r2SCAN predicts that InMnTi2 (No. 123) (at p = 8 GPa) has a cell length a of 3.042 angstrom, a c-axis lattice parameter of 6.548 angstrom, a ρ of 7.277 g/cm³, a nearest-neighbor distance averaged over all atoms of 2.629 angstrom, a minimum distance from Ti to its nearest neighbors of 2.546 angstrom and a longest Ti bond length in the first coordination shell of 3.042 angstrom.
OFR2 predicts that Al4Ni3Pt (No. 229) has a ΔE_f of -0.71 eV atom⁻¹.
PBEsol predicts that CoTa2 (No. 140) (biaxially strained by +1% in the (110) plane) has a ΔE vs. the undeformed cell of 2.963 meV per atom and an average in-plane stress (tensile positive) of 3.062 GPa.
HSE06 predicts that manganese aluminum boride MAB phase (biaxially strained by -1.2% in the (001) plane) (remark: doubtful: the run may have ended in a false, metastable or unconverged electronic or spin state) has a total magnetic moment per atom of 0.20 μB per atom.
GW (G0W0@r2SCAN) predicts that COS (carbonyl sulfide) (No. 160) (at p = 4.5 GPa) has a computed electronic band gap of 7.41 eV.
LDA gives InI (indium(I) iodide) (No. 225) a computed electronic band gap of 1.23 eV.
BEEF-vdW gives CuPdZr2 (No. 123) (uniaxial [110] strain of +2%) a mean atomic volume of 18.4 Å^3/atom.
LDA predicts that C2H3N (MeCN) (No. 14) (at p = 6 GPa) has a mean atomic volume of 7.1 Å^3/atom. As measured, C2H3N (P21/c) at ambient pressure has a volume of 11.06 Å³/atom (201 K, diffraction).
PBEsol predicts that Sc2TiC2 (C2/m) has a reflectance at 589 nm of 43.53 %, a real refractive index (589 nm) of 2.823, an extinction coefficient κ (λ = 589 nm) of 2.320, a real refractive index (193 nm) of 1.558 and an extinction coefficient κ (λ = 193 nm) of 1.887.
r2SCAN+rVV10 gives CSe2 (carbon diselenide) (No. 136) (at p = 3 GPa) a wavenumber of the lowest-lying optical phonon at the Brillouin zone centre (negative if imaginary) of 56.65 cm-1.
r2SCAN gives CdSnPb2Te4 (No. 160) (R3m atomic arrangement with 30% mixed pairs) an electron effective mass m* of 0.13 m_e.
SCAN+rVV10 predicts that Hf4Mo3 (R-3m) has an electronic density of states near the Fermi level (within about 0.2 eV) of 1.196 states/eV per atom.